monoclinic Cs12Fe2Mo3O18 (#8) by r2SCAN+U => energy of formation -1.9 eV/atom
orthorhombic CoMn2O5(OH) (#31) by r2SCAN+U => energy of formation -1.5 eV/atom
FeIrO3 (R3c) by DFT (r2SCAN) => energy of formation -1.1 eV/atom
B8O11Cl2 (Cmc21) by r2SCAN+rVV10 => energy of formation -2.4 eV/atom
orthorhombic La2GeAs (#63) by DFT (r2SCAN) => energy of formation -1.4 eV/atom
SrPd2Sb2 (P4/nmm) by DFT (r2SCAN) => energy of formation -0.8 eV/atom
monoclinic MnCO3·H2O (#14) by r2SCAN+U+rVV10 => energy of formation -1.5 eV/atom
CeReB4 (Pbam) by DFT (r2SCAN) => energy of formation -0.6 eV/atom
Na2LiBe3As3 (P-6m2) by r2SCAN+rVV10 => energy of formation -0.5 eV/atom
orthorhombic Ta2OsIrSi2 (#31) by DFT (PBE) => energy of formation -0.7 eV/atom
PaSi2 (P6/mmm) by DFT (r2SCAN) => energy of formation -0.5 eV/atom
monoclinic MgNb3O6 (#12) by DFT (r2SCAN) => energy of formation -2.7 eV/atom
marcasite-type ruthenium ditelluride by r2SCAN+rVV10 => energy of formation -0.4 eV/atom; vs experiment: RuTe2 (Pa-3): formation enthalpy = -121.1 kJ/mol (powder, 298.15 K, Knudsen effusion mass spectrometry at 860-1030 K)
tetragonal Cs2CuFeF6 (#139) by r2SCAN+U => energy of formation -2.6 eV/atom
Ge2H3I3 (P1) by rev-vdW-DF2 => energy of formation -0.1 eV/atom
monoclinic VTeS (#12) by DFT (r2SCAN) => energy of formation -0.8 eV/atom